According to GGA-PBEsol, trigonal Fe-Co-Pt compound Fe3CoPt2 [P3m1, trigonal] has an E_f of 0.07 eV per atom.
According to PET-OMat-S (machine-learned potential), trigonal AlBNAs [P3m1, trigonal] (remark: doubtful: it includes the strain energy of another functional's geometry) has an E_f of 0.06 eV per atom.
At the PBE+D3(BJ) level, Sn4SSe7 [P3m1] shows an E_f of -0.19 eV per atom.
According to rVV10, PbSb2S2Te2 [R-3m] has an E_f of -0.35 eV per atom.
According to SevenNet-0+D3(BJ) (machine-learned potential), orthorhombic LaGe2NbO6 [Amm2, orthorhombic] has an E_f of -2.19 eV per atom.
At the GGA-PBE level, HfN [P-6m2] shows an E_f of -1.29 eV per atom. When HfN (B1, Fm-3m) is measured, the formation enthalpy is -88.2 kcal/mol, or -1.91 eV/atom (298 K).
According to rev-vdW-DF2, tetragonal niobium tungsten oxide NbWO4 [I-4m2, tetragonal] has an E_f of -2.36 eV per atom.
At the rev-vdW-DF2 level, trigonal SnPb2CGe2 [P3m1, trigonal] shows an E_f of 0.73 eV per atom.
According to PET-OMAD-S (machine-learned potential), hexagonal mercury(I) bromide [P6_3mc, hexagonal] (remark: doubtful: it includes the strain energy of another functional's geometry) has an E_f of -0.18 eV per atom. Measurements on Hg2Br2 (I4/mmm) find a formation enthalpy of -206.94 kJ/mol, or -0.5362 eV/atom (298 K).
At the r2SCAN+rVV10 level, Hf2CN [C2/m] (C2/m order) (remark: doubtful: it includes the strain energy of another functional's geometry) shows an E_f of -1.69 eV per atom.
According to GGA-PBE, rhombohedral lanthanum orthoferrite [R-3c, rhombohedral] (initial structure: R-3c) (remark: doubtful: it includes the strain energy of another functional's geometry) has an E_f of -2.34 eV per atom. Experimentally, LaFeO3 (Pnma) has a formation enthalpy of -1374 kJ/mol (298 K).
According to PBEsol+D3, K4HgP2 [R-3m] (remark: doubtful: it includes the strain energy of another functional's geometry) has an E_f of -0.37 eV per atom.
At the MACE-MPA-0 (machine-learned potential) level, rhombohedral yttrium scandium indium nitride YSc2In2N5 [R-3m, rhombohedral] shows an E_f of -0.99 eV per atom.
According to DFT-LDA, trigonal iridium platinum oxide IrPtO4 [P-3m1, trigonal] (remark: doubtful: it includes the strain energy of another functional's geometry) has an E_f of -0.79 eV per atom.
According to PET-OMAD-S (machine-learned potential), orthorhombic indium gallium aluminum arsenide InGaAlAs3 [Fdd2, orthorhombic] has an E_f of -0.30 eV per atom.
According to PBE+U, orthorhombic gadolinium lead vanadium oxide Gd3PbVO8 [Cmcm, orthorhombic] has an E_f of -3.16 eV per atom.